First-principles data

* In2Sn3S7 [P2_1/m], neutral Sn monovacancy (site 1 of 3), 48-atom supercell, elemental reference states: rev-vdW-DF2 (remark: doubtful: it includes the strain energy of another functional's geometry) energy of formation 1.90 eV
* rubidium hexachlorotellurate (Rb2TeCl6) [I4/m], (101) face, t_film = 5.9 Å: hybrid DFT (HSE06) theoretical energy band gap 3.67 eV; vs lab value: bulk Rb2TeCl6 (Fm-3m): optical gap 2.38 eV (300 K, diffuse reflectance)
* tantalum diboride (TaB2) [I4_1/amd], (100) face, t_film = 6.4 Å: r2SCAN+rVV10 WF 5.32 eV; vs lab value: TaB2 (P6/mmm): work function 4.09 eV (298 K)
* VPt2SSe5 [Cm], sheet, 2 layers: MVS maximum spin magnetic moment on a single atom 1.293 Bohr magnetons
* orthorhombic Ga2Se3 [Imm2], neutral Se vacancy (3-fold site), 45-atom cell, Se-rich: hybrid DFT (HSE06) (remark: doubtful: it includes the strain energy of another functional's geometry) energy of formation 3.17 eV
* BaMgPF [P4/nmm], neutral Mg vacancy, 64-atom cell: WC total spin magnetic moment of the cell 1.992 Bohr magnetons, maximum spin magnetic moment on a single atom 0.297 Bohr magnetons
* BaZn2AlGe [I4mm], (100) face, t_film = 6.7 Å: HISS+SOC WF 3.48 eV
* ordered In0.5Ga0.5As0.5Sb0.5 [P-4m2], Se substituting for As (next to 4 Ga), 1-in-8 replacement: DFT (PBEsol) theoretical highest occupied to lowest unoccupied eigenvalue gap 0.000 eV